Calculated properties

- cubic Pb2MgTeO6: DFT (LDA) calculated band gap 2.05 eV
- Mn4La5Ho2C9 [C2/m, #12]: DFT-PBE lattice parameter along the a axis 11.78 Å, b lattice parameter 5.260 Å, c lattice constant 11.58 Å, ∠(a, c) of the conventional cell 112.3 °
- ZnCdS2 [P-4m2, #115]: DFT-PBEsol E_f -0.70 eV/atom
- AlLaO3 [Imma, #74]: PBE+D3 cell volume per atom 11.0 Å3/atom [experiment: AlLaO3 (Pm-3m): volume = 11.08 Å³/atom (diffraction)]
- NiZrSi4 [R-3m, #166]: DFT-PBE (remark: doubtful: it includes the strain energy of another functional's geometry) E_f -0.41 eV/atom
- LiI [P63mc, #186]: DFT-PBE mass per unit volume 3.325 g/cm^3, average distance from each atom to its closest neighbor 2.788 Å, lattice parameter along the a axis 4.566 Å, c lattice constant 7.403 Å, average Li-site bond length (4 nearest neighbors) 2.790 Å [experiment: LiI (NaCl structure, Fm-3m): density = 4.061 g/cm³ (298 K, X-ray density, X-ray diffraction); LiI (P63mc): a = 4.514, c = 7.311 Å (film, X-ray diffraction)]
- CdMn5Se [P4/mmm, #123]: DFT-PBEsol E_f 0.28 eV/atom
- Cu2AgCo [Pmm2, #25], +1.6% uniaxial strain along [001]: DFT-PBEsol (remark: doubtful) avg. transverse strain ε_T -0.493 %
- MgZnO2 [Cm]: HSE06@PBE calculated minimum vertical band gap 3.646 eV [experiment: MgZnO2 (alloy, P63mc): band gap = 4.5 eV (film)]
- W2MoO9 [Cmmm]: DFT-PBEsol (remark: doubtful: the gap is so narrow that the bands may be inverted) m_h* (harmonic average over directions) 1.855 mₑ
- Sn4O5 [I4/m, #87]: PET-OMAD-S (machine-learned potential) cell volume per atom 15.9 Å3/atom
- BiNaS2 [I41/amd, #141]: PBE+D3(BJ) calculated band gap 0.83 eV [experiment: BiNaS2 (alloy, Fm-3m): band gap = 1.4 eV (nanostructure, optical absorption)]
- HfTiO4 [P-421m]: DFT-r2SCAN m_h* (harmonic average over directions) 2.201 mₑ
- D03 AlCu3: DFT-PBEsol electronic DOS in a window of about ±0.2 eV centered on the Fermi energy 0.268 states/eV per atom, Fermi-surface average of v_F 11.89 10⁵ m/s
- Ca3Hg3As2P [P-6]: DFT-PBE lattice parameter along the a axis 7.725 Å, c lattice constant 4.249 Å, mass per unit volume 6.827 g/cm^3, average distance from each atom to its closest neighbor 2.971 Å
- Al2Zn3Pd3 [Pmm2, #25], at 12 GPa: LAK calculated band gap 0.00 eV
- ScInAlN3 [P3m1]: GW (G₀W₀@PBE) calculated band gap 2.81 eV
- LiNbO3 [P21/c], -1.5% uniaxial strain along [100]: DFT-HSE06 calculated minimum vertical band gap 4.952 eV [experiment: unstrained LiNbO3 (R3c): smallest direct gap = 3.8 eV (single crystal, optical absorption)]
- GaIn5PAs5 [P3m1, #156], +1.5% biaxial strain in the (0001) plane: DFT-PBEsol lattice parameter along the a axis 4.296 Å, c lattice constant 20.56 Å, mass per unit volume 5.301 g/cm^3, average distance from each atom to its closest neighbor 2.582 Å, shortest P–neighbor distance in the first coordination shell 2.550 Å, longest P–X distance (X = first-shell neighbor) 2.600 Å
- Ga8CuY2 [P4/mmm, #123], -0.5% uniaxial strain along [100]: DFT-r2SCAN cell volume per atom 18.3 Å3/atom
- TaNbS5 [Pm]: DFT-PBE E_f -0.61 eV/atom
- Al2Nb3TiC2 [P-3m1, #164], +2% biaxial strain in the (0001) plane, other dimensions held: DFT-PBE average distance from each atom to its closest neighbor 2.364 Å, shortest Ti–neighbor distance in the first coordination shell 2.144 Å, longest Ti–X distance (X = first-shell neighbor) 2.144 Å
- Ir4GeSi [P-6m2]: PW91 E_f -0.15 eV/atom
- SiGe7 [Cm]: DFT-r2SCAN shortest Ge–neighbor distance in the first coordination shell 2.407 Å, longest Ge–X distance (X = first-shell neighbor) 2.470 Å